DFT results

Task: estimate the HSE03 result for TiNi2Al3 in P-3m1.
Answer: volume 13.4 Å³/atom

Q: What does r2SCAN meta-GGA give for Ag5Sn in C2 (-1% biaxial strain in the (100) plane)?
A: The volume is 18.1 Å³/atom.

Task: estimate the r2SCAN+SOC result for CdZnSe₂ in Cm, No. 8.
Answer: volume 25.6 Å³/atom

Q: What does DFT (PBEsol) give for Zr₃Cu₃SiGe₂ in P6̄2m, No. 189?
A: The volume is 15.6 Å³/atom.

Q: What does HSE12 give for Ti₃VAl₂C₂ in P3m1, No. 156?
A: The volume is 13.0 Å³/atom.

Task: estimate the N12 result for Pt in Fm3̄m, No. 225.
Answer: volume 15.2 Å³/atom
Experiment gives it a volume of 15.08 Å³/atom (diffraction).

Task: estimate the HSE06 hybrid DFT result for ZrNbRu₂ in P4/mmm, No. 123.
Answer: volume 16.2 Å³/atom

Q: What does DFT (PBEsol) give for Nb₆WAl in Pm3̄, No. 200?
A: The volume is 17.1 Å³/atom.

Q: What does r2SCAN meta-GGA give for BaLa₂ZnO₅ in I4/mcm, No. 140?
A: The volume is 15.3 Å³/atom.
Experiment gives it a volume of 15.38 Å³/atom (diffraction).

Q: What does HSEsol give for BaCdPt₂Ga in I4̄m2, No. 119?
A: The volume is 22.0 Å³/atom.

Task: estimate the DFT-LDA result for AgCdHgGaTe₄ in I4̄, No. 82.
Answer: volume 31.5 Å³/atom

Task: estimate the DFT (PBEsol) result for CuIn₂ in Fm3̄m, No. 225.
Answer: volume 20.5 Å³/atom